According to r2SCAN+rVV10, InZr$_{2}$Se$_{4}$ in P2/m, no. 10 has a cell volume per atom of 27.9 Å³ per atom.
According to DFT (r2SCAN), LaCuTe$_{2}$ in P3m1, no. 156 has a cell volume per atom of 30.8 Å³ per atom.
According to DFT (r2SCAN), iridarsenite (IrAs$_{2}$) has a cell volume per atom of 17.6 Å³ per atom. In experiments on it, the volume is 17.34 Å³/atom (diffraction).
At the DFT (r2SCAN) level, SrLu$_{2}$O$_{4}$ in Cmcm, no. 63 shows a cell volume per atom of 14.1 Å³ per atom.
According to r2SCAN+rVV10, Ag$_{4}$Hg$_{3}$Sn$_{2}$Se$_{9}$ in P1, no. 1 has a cell volume per atom of 26.9 Å³ per atom.
According to DFT (r2SCAN), MgNi$_{2}$O$_{3}$ in Immm, no. 71 has a cell volume per atom of 9.1 Å³ per atom.
At the DFT (r2SCAN) level, Bi$_{4}$ZnO$_{9}$ in P2/c, no. 13 shows a cell volume per atom of 14.4 Å³ per atom.
At the DFT (r2SCAN) level, NbPd2 in Immm shows a cell volume per atom of 15.6 Å³ per atom.